Nb3CrC2 [No. 8]; PET-OMat-S (machine-learned potential) (remark: without LO-TO splitting); highest zone-center phonon: 706 cm-1
SnCSi [No. 12]; DFT-PBEsol; density: 5.173 g/cm³; mean distance to the nearest neighbour: 1.896 Å; lattice constant a: 11.81 Å; lattice constant b: 3.621 Å; lattice constant c: 5.310 Å; β of the conventional cell: 116.2 °
Mg3Zn3Al4N8 [No. 5], +3% [010] uniaxial strain; DFT-r2SCAN; energy relative to the unstrained cell: 5.838 meV/atom; uniaxial stress, positive in tension: 5.566 GPa
Sr3BPO3 [No. 194]; DFT-PBEsol; density: 3.928 g/cm³; mean distance to the nearest neighbour: 2.035 Å; lattice constant a: 5.232 Å; lattice constant c: 12.58 Å; mean distance from the Sr site to its first shell of neighbours: 2.558 Å [experimental value: a = 5.259, c = 12.706 Å (diffraction)]
Zn5S3SeTe [Imm2]; Stillinger-Weber (force field); volume: 22 Å³/atom
ZrNb3Mo2N6 [No. 156], biaxial ε_∥ = +1.2%, (0001) plane; DFT-PBE; lattice constant a: 2.971 Å; lattice constant c: 17.36 Å; density: 8.082 g/cm³; mean distance to the nearest neighbour: 2.226 Å; shortest distance from Nb to its first shell of neighbours: 2.215 Å; longest distance from Nb to its first shell of neighbours: 2.263 Å
ordered AlP0.5Sb0.5 [No. 160]; MACE-MPA-0 (machine-learned potential); lowest optical phonon at the zone centre (negative if imaginary): 75.76 cm⁻¹
HfSSe [P3m1], +2% biaxial strain in the (0001) plane; GW (G0W0 from PBE); calculated smallest direct gap: 2.542 eV
Ru2AlO4 [No. 227]; PET-OMat-S (machine-learned potential) (remark: without LO-TO splitting); highest zone-center phonon: 645 cm-1
CdI2-type FeBr2 [P-3m1]; PW91; density of states within about 0.2 eV of the Fermi level: 0.901 states/eV per atom; mean Fermi velocity: 1.321 10⁵ m/s; spin polarisation near the Fermi level: -100 %; largest spin moment on one atom: 3.555 μB [experimental value: ordered moment = 4.2 μB (for Fe, 4.2 K)]
CsYCoF6 [No. 11]; PBE+U; formation energy: -3.4 eV/atom
SiPBr [No. 46]; DFT (LDA) (remark: doubtful: it relaxed to a cell whose proportions differ from the given one's by over 8%); volume: 24 Å³/atom